{"formula": "trigonal Ba3O2Te", "sg": "P-3m1, #164", "xc": "PBEsol", "remark": "doubtful", "mean electronic relative permittivity": 6.497, "long-wavelength refractive index (mean over directions)": 2.549}
{"formula": "trigonal Ag2CaS2", "sg": "P-3m1, #164", "xc": "PBEsol", "remark": "doubtful", "mean electronic relative permittivity": 7.959, "long-wavelength refractive index (mean over directions)": 2.821}
{"formula": "cubic PbSr2", "sg": "Fm-3m, #225", "xc": "HLE16", "remark": "doubtful", "mean electronic relative permittivity": 10.27, "long-wavelength refractive index (mean over directions)": 3.204}
{"formula": "trigonal Zn3Hg2MgS6", "sg": "P3m1, #156", "xc": "PBEsol", "remark": "doubtful", "mean electronic relative permittivity": 6.838, "mean lattice thermal conductivity at 300 K [W/(m K)]": 2.742, "lattice thermal conductivity across the c axis at 300 K [W/(m K)]": 3.493, "lattice thermal conductivity along the c axis at 300 K [W/(m K)]": 1.241, "mean lattice thermal conductivity at 300 K with a single isotope of each element [W/(m K)]": 2.817, "long-wavelength refractive index (mean over directions)": 2.615}
{"formula": "KTaF6", "sg": "R-3m", "xc": "EV93", "mean electronic relative permittivity": 2.103, "long-wavelength refractive index (mean over directions)": 1.450, "birefringence (extraordinary less ordinary index)": 0.017}
{"formula": "rhombohedral ordered In0.5Al0.5P", "sg": "R3m, #160", "case": "+3% biaxial strain in the (11-20) plane", "expt.": "In0.5Al0.5P (alloy, F-43m): refractive index 2.9251 (film, at 1735.21 nm, spectroscopic ellipsometry at 1.735 µm)", "xc": "PBEsol", "remark": "doubtful", "mean electronic relative permittivity": 9.900, "long-wavelength refractive index (mean over directions)": 3.147}
{"formula": "orthorhombic Sb2Te5", "sg": "Fdd2, #43", "xc": "PBEsol", "remark": "doubtful", "mean electronic relative permittivity": 16.03, "long-wavelength refractive index (mean over directions)": 4.003}
{"formula": "rhombohedral Cs3PS3", "sg": "R3m, #160", "case": "-1.5% uniaxial strain along [1-100]", "xc": "r2SCAN+D3(BJ)", "mean electronic relative permittivity": 3.710, "long-wavelength refractive index (mean over directions)": 1.926}